DFT results

GGA-PBEsol run on PbZrO3 [Amm2], -1.5% biaxial strain in the (100) plane finished: computed electronic band gap = 2.61 eV
vdW-DF-cx run on PbCaFeBiO6 [F-43m] finished: computed electronic band gap = 0.00 eV
PBE0@PBE run on antifluorite Li2S [Fm-3m], +3.6% biaxial strain in the (110) plane, other dimensions held finished: computed electronic band gap = 4.95 eV
HSE06@PBE run on ordered W0.5Mo0.5O3 [P4mm], -0.75% biaxial strain in the (001) plane finished: computed electronic band gap = 1.78 eV
AM05 run on In3Ga2AlP6 [P3m1] finished: computed electronic band gap = 0.80 eV
GGA-PBE run on Ga2NP [P3m1], P3m1 order with 12% unlike pairs finished: computed electronic band gap = 0.00 eV
HSE06@PBE run on TaAsO5 [Pnma], +3.6% shear strain between [100] and [001] finished: computed electronic band gap = 4.90 eV
PBE+D3(BJ) run on Ga2S2Se [P-3m1], at 0.5 GPa finished: computed electronic band gap = 0.00 eV
r²SCAN run on ScGa2AlO6 [R3], R3 order with 54% unlike pairs finished: computed electronic band gap = 4.39 eV
GW (G₀W₀@PBE) run on wurtzite AlAs [P6_3mc] finished: computed electronic band gap = 2.30 eV [expt.: AlAs (phase not stated): band gap 2.23 eV (4 K, indirect)]
GGA-PBEsol run on ZnV2O6 [C2], at 15 GPa finished: computed electronic band gap = 1.90 eV [expt.: ZnV2O6 (C2): optical gap 2.09 eV (from a Tauc plot for an indirect gap, at an unstated temperature, by diffuse reflectance, on a powder)]
HSE06@PBE run on Cs2RbBr3 [I4/mmm] finished: computed electronic band gap = 5.30 eV
DFT-LDA run on Tl5Bi3 [I4/mcm], +1.5% uniaxial strain along [100] finished: computed electronic band gap = 0.00 eV
r²SCAN run on Mo2Ru2CP3 [P3m1] finished: computed electronic band gap = 0.00 eV
HSE06@PBE run on SnBiSbTe4, ultrathin sheet finished: computed electronic band gap = 0.93 eV
PBE0@PBE run on Ge2STe [Cm], -1.5% biaxial strain in the (100) plane finished: computed electronic band gap = 1.13 eV
PBE0 run on ordered In0.5Sc0.5N [P3m1] finished: computed electronic band gap = 3.18 eV
r²SCAN run on HfMo3N4 [P-3m1], -1.5% biaxial strain in the (0001) plane finished: computed electronic band gap = 0.00 eV
PBE0@PBE run on Pb2ZrSnO6 [R3m], -1.6% biaxial strain in the (0001) plane (remark: doubtful: the step to a band edge, which was taken from another method's bands, may not hold here) finished: computed electronic band gap = 5.06 eV
DFT-LDA run on SnGeN2 [I-42d], at 3 GPa finished: computed electronic band gap = 0.00 eV
HSEsol run on rock-salt GaN [Fm-3m] finished: computed electronic band gap = 1.51 eV [expt.: GaN (P63mc): band gap 3.4 eV (bulk)]
PBEsol+D3(BJ) run on LiGaC [P6_3/mmc] finished: computed electronic band gap = 1.05 eV
revPBE run on ordered Sc0.25Ga0.25Al0.5N [P3m1] finished: computed electronic band gap = 2.86 eV
HSEsol run on CuPt-ordered InAs0.5Sb0.5 [R3m] finished: computed electronic band gap = 0.00 eV [expt.: InAs0.5Sb0.5 (alloy, zinc blende, F-43m): band gap 0.11 eV (film, 5 K, magneto-infrared transmission)]